Simulation summary

Compound	Space group	Case	Functional	Result	experimental value
Mn3ZnC2	P63/mmc	no spin	HSE06 hybrid DFT	average DOS within approximately ±0.4 eV of the Fermi level 0.525 states/eV per atom; total energy relative to the ferromagnetically initialized calculation 1574 meV per Mn atom	-
SnIn$_{4}$Sc$_{5}$	P4/mmm, tetragonal	-	r2SCAN meta-GGA	atomic volume 22.4 Å³ per atom	-
Ga$_{3}$B$_{2}$SbN$_{3}$As$_{3}$	P31m, trigonal	-	MACE-MPA-0 (machine-learned potential)	polycrystalline shear modulus in the Voigt-Reuss-Hill approximation 30.62 GPa; Young's modulus (Voigt–Reuss–Hill average) 80.37 GPa; elastic modulus C$_{11}$ 125.7 GPa; elastic modulus C$_{12}$ 54.77 GPa; elastic modulus C$_{13}$ 42.23 GPa; elastic modulus C$_{33}$ 115.3 GPa	-
SnGaPt$_{2}$Mg$_{4}$	P$\bar{6}$m2, hexagonal	uniaxial strain ε = +1% along [1$\bar{1}$00]	DFT-LDA	average DOS within approximately ±0.2 eV of the Fermi level 0.187 states/eV per atom	-
TlICl6	R-3m	-	DFT (PBEsol)	crystal density 3.540 g/cm^3; average distance from each atom to its closest neighbor 2.651 Å; a-axis lattice constant 6.850 Å; lattice constant c 18.84 Å; avg. 1NN shell distance (Cl site) 2.485 Å	-
LiRbH$_{2}$Br$_{2}$Cl$_{2}$	C2, monoclinic	-	DFT (PBEsol)	hole conductivity effective mass (directional harmonic mean) 1.602 m0	-
ordered Mg$_{0.25}$Zn$_{0.75}$S	R3m, rhombohedral	-	DFT (PBEsol)	calculated minimum direct band gap 2.194 eV	Mg0.25Zn0.75S (alloy, P63mc): band gap 3.95 eV (film, 300 K, optical transmission)
skutterudite EuRu₄Sb₁₂	-	-	r2SCAN+rVV10	formation enthalpy -0.38 eV/atom	-
Ni$_{3}$RuGe$_{2}$Si$_{2}$	Amm2, orthorhombic	-	r2SCAN meta-GGA	average DOS within approximately ±0.2 eV of the Fermi level 0.187 states/eV per atom	-
Ni$_{9}$CoMn$_{2}$	P4/mmm, tetragonal	-	PBEsol+DMFT	maximum long-time d-shell magnetic moment in the paramagnetic phase 3.492 μ_B; largest instantaneous d-shell moment m$_{inst}$ 3.662 μ_B	-
Ga$_{7}$As$_{4}$Sb$_{3}$	R3, rhombohedral	-	DFT (PBEsol)	polycrystalline shear modulus in the Voigt-Reuss-Hill approximation 36.98 GPa; Young's modulus (Voigt–Reuss–Hill average) 92.17 GPa; elastic modulus C$_{11}$ 115.8 GPa; elastic modulus C$_{12}$ 36.31 GPa; elastic modulus C$_{13}$ 29.35 GPa	-
NiOsY$_{2}$Ge$_{4}$	Amm2, orthorhombic	-	r2SCAN meta-GGA	atomic volume 18.6 Å³ per atom	-